{"formula": "TiCo", "sg": "P4/mmm", "case": "on the lattice of TiIr", "expt.": "unstrained TiCo (Pm-3m): band gap = 0 eV (a metal, no gap)", "xc": "PBEsol+DMFT", "calculated VBM–CBM gap [eV]": 0.0}
{"formula": "LaC2", "sg": "C2/c", "expt.": "LaC2 (tI6 (CaC2 type), I4/mmm): band gap = 0 eV (a metal, no gap)", "xc": "HSE12s", "calculated VBM–CBM gap [eV]": 0.0}
{"formula": "NbTe", "sg": "P63/mmc", "xc": "DFT-HSE06", "calculated VBM–CBM gap [eV]": 0.0}
{"formula": "HfTiMo2O10", "sg": "P-1", "case": "+0.8% uniaxial strain along [001]", "xc": "DFT-HSE06", "calculated VBM–CBM gap [eV]": 3.8}
{"formula": "RuO2", "sg": "P42/mnm", "case": "+6.75% shear strain between [100] and [001]", "expt.": "unstrained RuO2 (P42/mnm): band gap = 0 eV (a metal, no gap)", "xc": "DFT-r2SCAN", "calculated VBM–CBM gap [eV]": 0.0}
{"formula": "CoPdAs", "sg": "P4/nmm", "case": "on the lattice of CoCuAs", "xc": "SCAN", "calculated VBM–CBM gap [eV]": 0.0}
{"formula": "TiNBr", "sg": "R-3m", "case": "biaxially strained by -0.75% in the (0001) plane", "xc": "GW (G0W0 from HSE06)", "calculated VBM–CBM gap [eV]": 1.8}
{"formula": "Si3Ge5", "sg": "R3m", "case": "+1.5% biaxial strain in the (0001) plane", "xc": "B3PW91", "calculated VBM–CBM gap [eV]": 1.3}
{"formula": "BiIn", "sg": "P-6m2", "case": "+2% strain along [0001], no Poisson relaxation", "xc": "DFT-PBEsol", "calculated VBM–CBM gap [eV]": 0.0}
{"formula": "Mg4SrO5", "sg": "C2/m", "case": "biaxially strained by +1.5% in the (001) plane", "xc": "mBJ", "calculated VBM–CBM gap [eV]": 5.5}
{"formula": "cubic antiperovskite Ca3GeO", "sg": "Pm-3m", "case": "at 3 GPa", "expt.": "Ca3GeO (Imma): optical gap = 0.8 eV (from a Tauc plot for a direct gap, at room temperature, by diffuse reflectance, on a pressed powder)", "xc": "B3LYP", "calculated VBM–CBM gap [eV]": 1.0}
{"formula": "FeB2", "sg": "P6/mmm", "case": "constrained to the AlB2 lattice", "xc": "DFT-HSE06", "calculated VBM–CBM gap [eV]": 0.0}